DFT results

Compound; Space group; Case; Theory; Remark; Result; lab value
IGZO (InGaZnO4); R3m; -; DFT-r2SCAN; -; computed smallest direct gap 1.719 eV; InGaZnO4 (R-3m): band gap 3.5 eV (single crystal)
ruthenium tetraboride (RuB4); Pnnm; -; PET-OMat-S (machine-learned potential); -; volume 8 Å³ per atom; -
WReS4 (tungsten rhenium sulfide); P-3m1; -; PBE+D3(BJ); -; volume 17 Å³ per atom; -
CsCl-type HfCo; -; -; WC; not the ground state; volume 15 Å³ per atom; volume 15.84 Å³/atom (diffraction)
Fe-Rh-In compound Fe3Rh4In; Pmmm; -; DFT-PBE; -; "density of states at the Fermi level 1.000 states/eV per atom; spin polarisation near the Fermi level -79.25 %; largest spin moment on one atom 3.195 μB"; -
ordered Mg0.5Cd0.5Cl2; -; sheet; PBE+D3; -; computed smallest direct gap 4.466 eV; -
CaSn2O5 (calcium tin oxide); Cmcm; -; rigid-ion Morse (force field); -; volume 14 Å³ per atom; -
Pt-Fe compound PtFe; P4/mmm; lattice parameters set to NiFe values; DFT-r2SCAN; -; "density of states within about 0.2 eV of the Fermi level 0.433 states/eV per atom; mean Fermi velocity 6.802 10⁵ m/s; spin polarisation near the Fermi level -18.11 %; largest spin moment on one atom 2.755 μB"; unstrained PtFe (CuAuI type, P4/mmm): ordered moment 2.8 μB (for Fe, 300 K, ordered, moment parallel to c, neutron diffraction)
Co3NiSi8; Pm-3m; +2% uniaxial strain along [110]; DFT-PBEsol; -; volume 13 Å³ per atom; -
InGaSSe; P3m1; -; PBE+D3(BJ); -; volume 25 Å³ per atom; -
WMoS3Se; P3m1; -; PBE+D3(BJ); -; "lattice constant a 3.182 Å; lattice constant c 12.25 Å; density 7.030 g/cm³; mean distance to the nearest neighbour 2.426 Å; shortest distance from S to its first shell of neighbours 2.406 Å; longest distance from S to its first shell of neighbours 2.407 Å"; -
ordered AlW0.5Mo0.5; C2/m; under biaxial strain of -1% in the (001) plane; DFT-PBE; -; computed band gap 0.0 eV; -
InGaO3 (indium gallium oxide); R-3; (0001)-plane biaxial strain: +2.4%, cell clamped out of plane; PET-MAD-S 1.6 (machine-learned potential); -; "energy relative to the unstrained cell 18.76 meV/atom; mean in-plane stress, positive in tension 10.66 GPa"; -
BeSm3CrS7 (beryllium samarium chromium sulfide); P63; -; DFT-PBE; -; volume 21 Å³ per atom; -
pyrochlore lanthanum zirconate; -; uniaxial strain ε = +3% along [001]; DFT-PBE; -; "energy relative to the unstrained cell 8.250 meV/atom; uniaxial stress, positive in tension 6.171 GPa"; -
B1 lead(II) telluride; -; -; DFT-HSE06; -; computed smallest direct gap 1.098 eV; smallest direct gap 0.32 eV (rocksalt, 300 K)
Hf2ZrTaO8; Amm2; -1.5% uniaxial strain along [010]; DFT-PBEsol; -; "lattice constant a 3.596 Å; lattice constant b 7.029 Å; lattice constant c 10.24 Å; density 9.717 g/cm³; mean distance to the nearest neighbour 2.051 Å; shortest distance from Zr to its first shell of neighbours 2.073 Å"; -
TaVN2 (tantalum vanadium nitride); Imm2; [010] axis strained by -4.5%, remaining dimensions unchanged; DFT-PBE; -; "energy relative to the unstrained cell 57.10 meV/atom; uniaxial stress, positive in tension -42.55 GPa"; -
Fe-Pt-Ni compound Fe3Pt2Ni; P4/mmm; -; DFT (LDA); not the ground state; "density of states within about 0.2 eV of the Fermi level 1.029 states/eV per atom; spin polarisation near the Fermi level -68.17 %; largest spin moment on one atom 2.873 μB"; -
Ge2SSe; -; sheet; DFT-PBEsol; -; ionization potential 4.4 eV; -
CrNbN2; P-6m2; no spin; DFT-PBEsol; -; "lattice constant a 2.825 Å; lattice constant c 5.405 Å; density 7.687 g/cm³; mean distance to the nearest neighbour 2.088 Å"; -
BaCaOSe; P4/mmm; at p = 3 GPa; DFT (LDA); -; computed band gap 1.4 eV; -
C49-titanium disilicide; -; under biaxial strain of -0.75% in the (001) plane; DFT-PBE; doubtful: the average over energy may be far from the value at the Fermi level itself, and can even change the other way; density of states within about 0.2 eV of the Fermi level 0.258 states/eV per atom; -
Nb3WNi4Si4 (niobium tungsten nickel silicide); Pm; under biaxial strain of -0.8% in the (001) plane; DFT (LDA); -; volume 13 Å³ per atom; -
Ti3MoN2 (titanium molybdenum nitride); C2221; -; DFT-r2SCAN; -; density of states within about 0.4 eV of the Fermi level 0.636 states/eV per atom; -
Pb7Bi4Se13; C2/m; +1% uniaxial strain along [100], other dimensions held; DFT (LDA); -; "hole mass (harmonic mean over directions) 1.842 m_e; energy relative to the unstrained cell 0.606 meV/atom; uniaxial stress, positive in tension 0.705 GPa"; -
L12 Fe3Ni; -; under biaxial strain of -3.6% in the (111) plane; revTPSS; doubtful; mean Fermi velocity 2.752 10⁵ m/s; -
B2 TiCu; Pm-3m; -; DFT-PBE; -; volume 15 Å³ per atom; TiCu (P4/mmm): volume 14.08 Å³/atom (diffraction)
HfTaSi4 (hafnium tantalum silicide); P2/c; -; MACE-MPA-0 (machine-learned potential); -; lowest optical phonon at the zone centre (negative if imaginary) 89.36 cm⁻¹; -
ordered AlAs0.25Sb0.75; Amm2; -; DFT-PBE; -; hole mass (harmonic mean over directions) 0.195 m_e; -
NiAs-type platinum monobismuthide; -; -; DFT-PBEsol; -; volume 23 Å³ per atom; volume 22.13 Å³/atom (diffraction)
KNaLi2Se2; P4mm; +2% biaxial strain in the (001) plane; DFT-PBE; -; "lowest optical phonon at the zone centre (negative if imaginary) 80.06 cm⁻¹; mean electronic relative permittivity 4.320; long-wavelength refractive index (mean over directions) 2.079; birefringence (extraordinary less ordinary index) -0.043"; -